First-principles data

We ran PBEsol+U on lanthanum dititanate (space group C2/m, No. 12) and found that its atomic volume is 16.6 Å³/atom. As measured, La2Ti2O7 (P21) has a volume of 12.65 Å³/atom (diffraction).